DFT results

As measured, Na2Si3O7·H2O (P21/c) has a volume of 12.32 Å³/atom (diffraction). r²SCAN+rVV10 predicts that Na2Si3O7·H2O (P21/c) has an atomic volume of 12.0 Å3/atom.

In the lab, Rb2O (Fm-3m) shows a formation enthalpy of -339 kJ/mol (298 K). r²SCAN+rVV10 predicts that Rb2O (Fd-3m) has an E_form of -1.04 eV/atom.